When K2Te5 (C2/m, no. 12) is calculated with PET-MAD-S 1.6 (machine-learned potential), the G_VRH is 8.02 GPa, the Hill-averaged Young's modulus is 20.85 GPa, the νH is 0.299, the longitudinal sound velocity vl (polycrystalline) is 2.493 km/s, the transverse acoustic velocity vT in polycrystalline form is 1.335 km/s and the θD^el is 132.3 K.
When VRuCoGa (F-43m, no. 216) is calculated with N12, the volume is 12.5 Å³ per atom.
When Mg6Te5Se (C2/m, no. 12) is calculated with r²SCAN-L (remark: doubtful), the hole effective mass (harmonic mean over directions) is 0.619 m0.
We ran OFR2 on AuAg8 (I4/mmm, no. 139) and found that its calculated Eg is 0.00 eV.
We ran DFT (r2SCAN) on NaCu2VSe4 (P-42m, no. 111) and found that its volume is 27.5 Å³ per atom.
We ran DFT-PBEsol on NbMoSi2C4 (P3m1, no. 156) (P3m1 order with 10% unlike pairs) and found that its enthalpy of formation is 0.14 eV/atom.
We ran PET-OMat-S (machine-learned potential) on Co2AgSb4 (R-3m, no. 166) (remark: without LO-TO splitting) and found that its highest optical phonon frequency at Γ is 197 cm⁻¹.
When CaC2 (P4_2/mnm, no. 136) is calculated with HSE12s, the calculated Eg is 3.32 eV.
When Co4Mg3Ge (P4/mmm, no. 123) (at 10 GPa) is calculated with DFT (r2SCAN), the magnetic moment is 0.36 μB/atom.
When YAlCO (R-3m, no. 166) is calculated with DFT (r2SCAN), the length of lattice vector a is 3.457 angstrom, the cell parameter along the c axis is 30.95 angstrom, the ρ is 4.474 g/cc, the average nearest-neighbor distance ⟨dNN⟩ is 2.037 angstrom, the shortest center-to-vertex distance in the O coordination polyhedron is 1.815 angstrom and the distance from oxygen to the furthest atom in its first coordination sphere is 1.815 angstrom.
When PbZn2O3 (Immm) is calculated with SevenNet-0 (machine-learned potential), the enthalpy of formation is -1.20 eV/atom.
When Ba2MnP2O8 (C2/m) (-1.6% biaxial strain in the (001) plane) is calculated with DFT-PBEsol, the maximum spin magnetic moment on a single atom is 4.155 Bohr magnetons, the E_strain is 3.974 meV atom⁻¹ and the ⟨σ∥⟩ (tension positive) is -2.533 GPa.
When NbW3S7Se (P3m1, no. 156) is calculated with DFT (r2SCAN) (remark: doubtful: it includes the strain energy of another functional's geometry), the enthalpy of formation is -0.96 eV/atom.
When Cr5Al2CN2 (R-3m) (spins alternating (11-20) planes) is calculated with DFT-PBEsol, the ρ is 5.670 g/cc and the average nearest-neighbor distance ⟨dNN⟩ is 2.090 angstrom.
We ran DFT (r2SCAN) on TiWO4 (C2/m) and found that its volume is 12.3 Å³ per atom.
We ran DFT (r2SCAN) on Ba4Cu2Au (P1) (Cm order) and found that its DOS near EF (about ±0.4 eV) is 0.801 states/eV per atom and its energy relative to the C2/m ordering is -15.42 meV atom⁻¹.
We ran DFT (r2SCAN) on Cu2SiSe3 (Cc, no. 9) (-2.4% biaxial strain in the (010) plane) and found that its electron effective mass m* is 0.13 m0.
We ran DFT (r2SCAN) on Fe2Ni3Ge (P-3m1, no. 164) and found that its DOS near EF (about ±0.4 eV) is 0.690 states/eV per atom, its spin polarization P close to the Fermi level is -49.28 % and its maximum spin magnetic moment on a single atom is 2.948 Bohr magnetons.
When Tl3GaAlSb5 (Imm2, no. 44) (+1.6% biaxial strain in the (010) plane) is calculated with DFT (r2SCAN), the DOS near EF (about ±0.2 eV) is 0.053 states/eV per atom, the E_strain is 4.147 meV atom⁻¹ and the ⟨σ∥⟩ (tension positive) is 1.223 GPa.
Measurements on ZnPo (F-43m) find a volume of 31.39 Å³/atom (diffraction). When zincblende ZnPo is calculated with hybrid DFT (HSE06), the volume is 32.1 Å³ per atom.
When TaCoSi (R-3m, no. 166) is calculated with r²SCAN-L, the enthalpy of formation is -0.14 eV/atom.
We ran SCAN0 on Ag2CdSnTeS2Se (Cm) (+2.4% uniaxial strain along [010], other dimensions held) and found that its calculated Eg is 1.56 eV.
We ran SevenNet-0 (machine-learned potential) on Y2ScFe9 (R-3m, no. 166) and found that its enthalpy of formation is -0.16 eV/atom.
We ran r²SCAN+D3(BJ) on Nb3VTe8 (P-6m2, no. 187) and found that its length of lattice vector a is 3.698 angstrom, its cell parameter along the c axis is 27.09 angstrom, its ρ is 6.989 g/cc and its average nearest-neighbor distance ⟨dNN⟩ is 2.780 angstrom.
We ran DFT (LDA) on KIrS2 (R-3m, no. 166) and found that its softest optical mode frequency at q = 0 (negative if unstable) is 118.0 cm⁻¹.
We ran MACE-MPA-0 (machine-learned potential) on Ca2Mg2SiGe (Cm, no. 8) and found that its G_VRH is 36.17 GPa, its Hill-averaged Young's modulus is 87.64 GPa, its highest phonon frequency at q = 0 for the cell used in the calculation is 263.4 cm⁻¹, its energy relative to the Pmc21 ordering is -0.231 meV atom⁻¹, its νH is 0.212 and its longitudinal sound velocity vl (polycrystalline) is 5.997 km/s.
We ran evGW0@r²SCAN on K2Al3 (I4/mmm) (on the lattice of K2In3) and found that its calculated direct gap Eg,dir is 0.771 eV.
When SbGaCl6 (R-3, no. 148) is calculated with DFT (r2SCAN), the hole effective mass (harmonic mean over directions) is 1.509 m0.
When LaFeSe3 (Pnma, no. 62) is calculated with MS-B86bl, the DOS near EF (about ±0.4 eV) is 0.437 states/eV per atom, the spin polarization P close to the Fermi level is -3.94 % and the maximum spin magnetic moment on a single atom is 2.627 Bohr magnetons.
When LiMgLa2Ru2Si4 (C222, no. 21) is calculated with DFT (r2SCAN), the ρ is 5.619 g/cc, the average nearest-neighbor distance ⟨dNN⟩ is 2.604 angstrom, the length of lattice vector a is 5.948 angstrom, the unit-cell edge length b is 10.42 angstrom, the cell parameter along the c axis is 5.946 angstrom and the average Ru-site bond length (4 nearest neighbors) is 2.488 angstrom.
We ran SCAN on AlGaS2Te (Pmm2, no. 25) and found that its calculated Eg is 2.60 eV.
When NbMo3Se7Te (P3m1, no. 156) (+2% biaxial strain in the (0001) plane, other dimensions held) is calculated with HSE06+D3(BJ) (remark: doubtful: the average over energy may be far from the value at the Fermi level itself, and can even change the other way), the DOS near EF (about ±0.4 eV) is 0.187 states/eV per atom.